DFT results

CrFeTe2 (P-3m1) / DFT-PBE / electronic DOS in a window of about ±0.2 eV centered on the Fermi energy 0.454 states/eV per atom / mean Fermi speed 3.966 10⁵ m/s / spin polarisation in the vicinity of the Fermi level 74.07 % / maximum local spin moment 2.996 Bohr magnetons
TaNbS2Te2 (P-6m2), +3% biaxial strain in the (0001) plane, other dimensions held / r2SCAN+rVV10 / electronic DOS in a window of about ±0.2 eV centered on the Fermi energy 0.854 states/eV per atom
Hg2Cd2O3S (P4/mmm, tetragonal) / DFT-PBEsol / crystal density 9.481 g/cc / average nearest-neighbor distance 2.309 angstrom / lattice parameter a 3.556 angstrom / lattice parameter c 9.779 angstrom / average Hg-site bond length (6 nearest neighbors) 2.491 angstrom
lead bismuth titanium oxide (PbBi2TiO6) (R3, rhombohedral) / DFT-r2SCAN / orientationally averaged effective hole mass (harmonic average) 0.852 m_e
intermetallic Au4AgPdSn6 (P3m1, trigonal) / PET-OMat-S (machine-learned potential) / shear modulus (VRH average) 15.81 GPa / Hill-averaged Young's modulus 44.04 GPa / elastic tensor component C11 81.13 GPa / elastic tensor component C12 65.34 GPa / elastic tensor component C13 52.07 GPa / elastic tensor component C33 119.9 GPa
lithium zinc hydride (LiZnH2) (P4/mmm, tetragonal) / PET-OMAD-S (machine-learned potential) (remark: without LO-TO splitting) / top zone-centre optical mode 1277 cm-1
intermetallic WNi (P4/mmm, tetragonal), (001)-plane biaxial strain: -0.8% / DFT (LDA) / theoretical band-gap energy 0.0 eV
ordered Zn0.5Hg0.5S0.5Se0.5 (R3m, rhombohedral), -1% uniaxial strain parallel to [11-20] / MACE-MPA-0 (machine-learned potential) / strain energy per atom 0.416 meV per atom / uniaxial stress (tension positive) -0.527 GPa
intermetallic Co10NiCu (P3m1, trigonal) / DFT-PBE / lattice parameter a 2.495 angstrom / lattice parameter c 24.37 angstrom / crystal density 8.994 g/cc / average nearest-neighbor distance 2.458 angstrom
zinc-blende CuCl, -1% uniaxial strain parallel to [001] / MACE-MPA-0 (machine-learned potential) / atomic volume 20 Å^3/atom [measured: unstrained CuCl (F-43m): volume 19.90 Å³/atom (diffraction)]
sodium magnesium antimonide (NaMgSb) (P4/nmm, tetragonal) / DFT-PBEsol / theoretical lowest direct bandgap 1.122 eV
InB2P3 (Cmcm, orthorhombic) / rev-vdW-DF2 / crystal density 3.383 g/cc / average nearest-neighbor distance 1.948 angstrom / lattice parameter a 3.417 angstrom / b-axis length 19.08 angstrom / lattice parameter c 6.908 angstrom / average In-site bond length (3 nearest neighbors) 2.398 angstrom
intermetallic Fe4Co3Ni (Cmmm, orthorhombic), (001)-plane biaxial strain: -0.5% / DFT-PBEsol (remark: doubtful) / lattice parameter a 5.770 angstrom / b-axis length 7.779 angstrom / lattice parameter c 3.925 angstrom / longest Fe bond length in the first coordination shell 2.950 angstrom
MoSiC2 (P3m1, trigonal), +2.4% biaxial strain parallel to (0001), zero out-of-plane strain / PET-OMat-S (machine-learned potential) / strain energy per atom 16.71 meV per atom / mean in-plane stress (negative in compression) 8.835 GPa
ordered PbS0.5Se0.5 (P4/mmm, tetragonal), +2% uniaxial strain parallel to [001] / DFT-PBEsol / strain energy per atom 4.146 meV per atom / uniaxial stress (tension positive) 2.460 GPa
cadmium lead arsenide (CdPbAs2) (P-4m2, tetragonal) / DFT-PBE / formation energy per atom 0.0 eV/atom
HgZnAsI (P3m1, trigonal) / PET-MAD-S 1.6+D3(BJ) (machine-learned potential) / atomic volume 29 Å^3/atom
lithium tantalum oxide (LiTaO3) (Cmcm, orthorhombic), (100)-plane biaxial strain: -1% / DFT-PBEsol / lattice parameter a 6.645 angstrom / b-axis length 7.451 angstrom / lattice parameter c 5.579 angstrom / crystal density 5.672 g/cc / average nearest-neighbor distance 1.893 angstrom / shortest Li nearest-neighbour distance 1.930 angstrom [measured: unstrained LiTaO3 (trigonal, R3c): density 7.45 g/cm³ (single crystal, 298 K)]
ordered Ba0.5Ca0.5TiO3 (P4/mmm, tetragonal), +1.5% uniaxial strain parallel to [100] / MACE-MPA-0 (machine-learned potential) / atomic volume 13 Å^3/atom
AgScBi2O7 (I-4m2), at 2.5 GPa / DFT-PBEsol / lattice parameter a 3.990 angstrom / lattice parameter c 20.32 angstrom / crystal density 7.011 g/cc / average nearest-neighbor distance 2.128 angstrom / average Bi-site bond length (6 nearest neighbors) 2.116 angstrom
ThGeS (I4/mmm, tetragonal) / DFT-PBEsol / crystal density 8.605 g/cc / average nearest-neighbor distance 2.842 angstrom / lattice parameter a 3.920 angstrom / lattice parameter c 16.91 angstrom / average S-site bond length (9 nearest neighbors) 3.160 angstrom [measured: a = 3.941, c = 17.14 Å (diffraction); ThGeS (tetragonal, P4/nmm): density 8.46 g/cm³ (powder, X-ray density)]
t-ZrO2 / DFT-HSE06 / theoretical band-gap energy 5.7 eV [measured: band gap 5.8 eV (tetragonal)]
lithium indium oxide (LiIn3O2) (R-3m, rhombohedral) / DFT-PBEsol / crystal density 5.496 g/cc / average nearest-neighbor distance 2.002 angstrom / lattice parameter a 7.338 angstrom / average In-site bond length (2 nearest neighbors) 2.236 angstrom
osmium iron boride (OsFe3B4) (Pm, monoclinic) / DFT-PBE / formation energy per atom -0.3 eV/atom
magnesium tin oxide (Mg2Sn3O5) (I-4m2, tetragonal), using the Mg2Zn3O5 cell parameters / DFT-PBEsol / electronic DOS in a window of about ±0.2 eV centered on the Fermi energy 0.219 states/eV per atom
cubic K2SnBr6, (001)-plane biaxial strain: +0.75% / MACE-MPA-0+D3(BJ) (machine-learned potential) / strain energy per atom 0.160 meV per atom / mean in-plane stress (negative in compression) 0.106 GPa
WPtSe2Te2 (P3m1, trigonal) / r2SCAN+D3(BJ) / electronic DOS in a window of about ±0.2 eV centered on the Fermi energy 0.473 states/eV per atom
hexagonal La2O3 / PBE0@PBE / theoretical lowest direct bandgap 6.575 eV [measured: La2O3 (C-form, Ia-3): optical gap 5.6 eV (film, onset of strong absorption, UV absorption edge)]
cesium manganese telluride (Cs2MnTe2) (Ibam, orthorhombic), -3% uniaxial strain parallel to [010] / DFT-r2SCAN / longest Mn bond length in the first coordination shell 2.780 angstrom / ⟨ε_⊥⟩ 0.734 %
ZnSiBi2 (P4/mmm, tetragonal) / vdW-DF / atomic volume 27 Å^3/atom
ordered HgS0.5Se0.5 (P-4m2, tetragonal), (001)-plane biaxial strain: +1% / MACE-MPA-0 (machine-learned potential) / atomic volume 29 Å^3/atom
NaTiNCl (R3m, rhombohedral) / DFT-PBE / magnetic moment per atom 0.3 μB per atom